LiInSe2 (Pna21): theory against experiment

Density
- calculated, DFT (PBEsol): 4.479 g/cm³
- calculated, r2SCAN meta-GGA: 4.39 g/cm³
- calculated, r2SCANh: 4.42 g/cm³
- calculated, HSE06 hybrid DFT: 4.39 g/cm³
- calculated, DFT (PBE): 4.278 g/cm³
- calculated, r2SCAN+rVV10: 4.48 g/cm³
- measured: 4.47 g/cm³ (orthorhombic)

Band gap
- calculated, PBEsol+D3(BJ): 1.53 eV
- calculated, PBE+rVV10L: 1.60 eV
- calculated, DFT (PBEsol): 1.65 eV
- calculated, SCAN: 2.10 eV
- calculated, PBE0@PBE: 3.12 eV
- calculated, rSCAN: 2.12 eV
- calculated, r2SCAN meta-GGA: 2.17 eV
- calculated, DD-RSH-CAM: 3.30 eV
- calculated, PBE+D3: 1.64 eV
- calculated, DFT (PBE): 1.63 eV
- calculated, r2SCANh: 2.74 eV
- calculated, HSE06 hybrid DFT: 2.66 eV
- calculated, DD-RSH-CAM with spin-orbit coupling: 3.17 eV
- calculated, DFT-LDA: 1.69 eV
- measured: 2.83 eV (298 K)

Debye temperature
- calculated, r2SCAN+rVV10: 202 K
- measured: 265 K (calorimetric, adiabatic microcalorimetry from 2 K)

Static dielectric constant
- calculated, r2SCAN and r2SCAN+rVV10: 8.08
- calculated, DFT (PBEsol): 8.789
- calculated, r2SCANh: 7.9
- calculated, r2SCAN meta-GGA: 8.1
- measured: 8.5 (orthorhombic)

Lattice thermal conductivity at 300 K
- calculated, r2SCAN+rVV10: 5.1 W/(m K)
- calculated, Boltzmann equation in r2SCAN: 5.39 W/(m K)
- measured: 4.9 W/(m K) (thermal conductivity, 295 K)